Computed values

formula; space group; case; theory; remark; result; measured
Li10SiP2Se12; P42mc; -; r²SCAN+D3(BJ); -; theoretical smallest valence-to-conduction band gap at the same k-point 1.895 eV; -
ordered Hf2Fe2IrRhAl0.5In1.5; Fmm2; -; HSE12s; doubtful; theoretical smallest valence-to-conduction band gap at the same k-point 0.935 eV; -
CuSnCl3; Pm; -; DFT-HSE06; -; theoretical smallest valence-to-conduction band gap at the same k-point 3.509 eV; -
ordered CuAl0.5Ga0.5S0.5Se1.5; P1; -; DFT-r2SCAN; -; theoretical smallest valence-to-conduction band gap at the same k-point 1.163 eV; -
LiNbO3-type zinc metagermanate; R3c; under 1.5 GPa; DFT-HSE06; -; "theoretical smallest valence-to-conduction band gap at the same k-point 3.781 eV; harmonic mean of the directional hole effective masses 2.753 m₀"; -
ordered In0.5Ga0.5S0.5Se0.5; R3m; +1.6% biaxial strain parallel to (0001); GW (G0W0 from r²SCAN); -; theoretical smallest valence-to-conduction band gap at the same k-point 1.424 eV; -
B7N3Sb2As2; P1; -; DFT (LDA); -; theoretical smallest valence-to-conduction band gap at the same k-point 1.545 eV; -
NaTaI6; C2/m; +1% biaxial strain in the (010) plane; mTASK; -; theoretical smallest valence-to-conduction band gap at the same k-point 1.919 eV; -
silver tetracyanoborate (AgBC4N4); P-43m; +0.8% biaxial strain parallel to (001); HSE12; -; "theoretical smallest valence-to-conduction band gap at the same k-point 6.657 eV; median optical excitation energy 10.37 eV"; -
HfGeN2O; Cc; -1.5% biaxial strain parallel to (001); evGW0@PBEsol; -; theoretical smallest valence-to-conduction band gap at the same k-point 5.053 eV; -
B4P3As; R3m; -; DFT-r2SCAN; -; theoretical smallest valence-to-conduction band gap at the same k-point 2.978 eV; -
hafnium oxide (HfO2); Pca21; -; DD-RSH-CAM; -; theoretical smallest valence-to-conduction band gap at the same k-point 7.339 eV; HfO2 (monoclinic, P21/c): smallest direct gap 5.61 eV (powder, 300 K, diffuse reflectance)
pyrite-type platinum pernitride; -; -0.5% biaxial strain parallel to (111); DFT-HSE06; -; "theoretical smallest valence-to-conduction band gap at the same k-point 2.922 eV; harmonic mean of the directional hole effective masses 0.290 m₀; elastic strain energy 0.878 meV/atom; mean in-plane stress (negative in compression) -3.098 GPa"; -
C26H17F2NO4; P-1; under 6 GPa; HISS; -; theoretical smallest valence-to-conduction band gap at the same k-point 3.732 eV; -
YScGe2O7; C2; -; HSEsol; -; "theoretical smallest valence-to-conduction band gap at the same k-point 5.786 eV; harmonic mean of the directional hole effective masses 1.719 m₀"; -
ordered Mg0.8Zn0.2Se0.2Te0.8; Cm; +1.5% biaxial strain parallel to (001); DFT (LDA); -; theoretical smallest valence-to-conduction band gap at the same k-point 1.881 eV; -